Within MACE-MPA-0+D3(BJ) (machine-learned potential), ordered Ge1.5Si1.5N4 [Pm, #6] (+0.75% equibiaxial strain in (001)) is found to have a volume of 11.5 Å³/atom.
Within r²SCAN, Nb2C (niobium subcarbide) [P-3m1, #164] (+1% equibiaxial strain in (0001)) is found to have a lowest optical phonon at the zone centre (negative if imaginary) of 151.5 cm⁻¹.
Within GGA-PBEsol, ordered Hf0.5Zr0.5Se2 [I-4m2, #119] (+1.5% equibiaxial strain in (001)) is found to have a strain normal to the (001) plane of -0.780 %.
A freestanding sheet of Cd1 Cl4 Mn1 (uniaxially strained in-plane by +2%, normal to a shortest lattice vector, remaining dimensions unchanged) was studied in GGA-PBEsol, where its electron affinity equals 4.41 eV.
TiS2 [P-3m1] (+1.5% biaxial strain in the (0001) plane) was studied in r²SCAN+rVV10, where its energy relative to the unstrained cell equals 4.503 meV/atom and its mean in-plane stress, positive in tension equals 2.586 GPa.
Within MS2, rock-salt lead(II) selenide is found to have an energy of formation of -0.51 eV/atom. When PbSe (Fm-3m) is measured, the formation enthalpy is -99.997 kJ/mol.
ordered Si1.5Ge0.5C [P63mc, #186] was studied in PET-OMat-S (machine-learned potential), where its energy of formation equals 0.18 eV/atom.
NaCl-type thulium arsenide was studied in GGA-PBEsol, where its density equals 8.690 g/cm³, its mean distance to the nearest neighbour equals 2.856 Å, its lattice constant a equals 5.712 Å and its mean distance from the As site to its 6 nearest neighbours equals 2.856 Å. Experimentally, it has a = 5.711 Å (diffraction).
Within GGA-PBEsol, CsCl-type ZrZn (remark: without LO-TO splitting) is found to have a top optical phonon of 181 cm-1.
Within AM05, CuAlTe2 [P3m1] (-1% biaxial strain in the (0001) plane) is found to have a lowest optical phonon at the zone centre (negative if imaginary) of 36.01 cm⁻¹.
Ag1 Lu1 P2 Zn1 [P3m1, #156] (+2% strain along [0001], no Poisson relaxation) was studied in GGA-PBEsol, where its calculated smallest direct gap equals 0.735 eV.
Cu3 O4 Zr1 [P2/m, #10] (pressure: 1.5 GPa) was studied in r²SCAN, where its volume equals 12.5 Å³/atom.
Cs1 F6 Hf1 Rb1 [P3m1, #156] was studied in PET-MAD-S 1.6 (machine-learned potential), where its bulk modulus equals 27 GPa.
CaPd2Ge2 [I4/mmm] (at 8 GPa) was studied in GGA-PBEsol, where its density of states within about 0.2 eV of the Fermi level equals 0.527 states/eV per atom.
Within r²SCAN, a freestanding sheet of ordered PtS0.5Se1.5 (isotropic in-plane strain of +4.8%) (remark: doubtful) is found to have an electron affinity of 4.99 eV.
Within SevenNet-l3i5 (machine-learned potential), ordered In0.5Ga0.5P0.5As0.5 [R3m, #160] is found to have a lowest optical phonon at the zone centre (negative if imaginary) of 67.37 cm⁻¹.